Computed values

DFT-r2SCAN gives Sn2CaSrO6 (P4/mmm, #123) a mass per unit volume of 5.784 g/cc, a mean NN distance of 2.185 Å, an a of 4.045 Å, a lattice constant c of 8.089 Å and a ⟨d⟩ from the Sn site to its 6 NNs of 2.023 Å. MACE-MPA-0 (machine-learned potential) predicts that Sn6SSeTe4 (P-3m1, #164) has an elastic stiffness constant C44 of 32.69 GPa, a Poisson's ratio (Hill) of 0.288, a longitudinal wave speed cL in a polycrystal of 3.358 km/s, a transverse acoustic velocity vT in polycrystalline form of 1.831 km/s and an elastic Debye temperature θD of 194.7 K. rev-vdW-DF2 gives Cu3TiZr2 (P4/mmm, #123) a total magnetic moment per atom of 0.06 μB per atom. DFT-HSE06 predicts that V2MoTe6 (P-1) (remark: doubtful) has a theoretical band gap Eg of 0.00 eV. DFT-PBEsol gives Au8V3Ta (Immm, #71) (remark: doubtful) an average volume per atom of 16.2 Å^3/atom. EAM (force field) gives B2 CuPd an average volume per atom of 13.7 Å^3/atom. Experimentally, it has a volume of 13.34 Å³/atom (diffraction). DFT-r2SCAN gives Mo2Sr2CP2 (C2/m, #12) a mass per unit volume of 5.194 g/cc, a mean NN distance of 2.346 Å, an a of 11.57 Å, a unit-cell edge length b of 3.911 Å, a lattice constant c of 7.313 Å and an angle β between the conventional lattice vectors a and c of 121.5 degrees. HSE06+D3(BJ) gives C10H5ClO3 (P-1, #2) (at 4 GPa) a theoretical band gap Eg of 3.66 eV.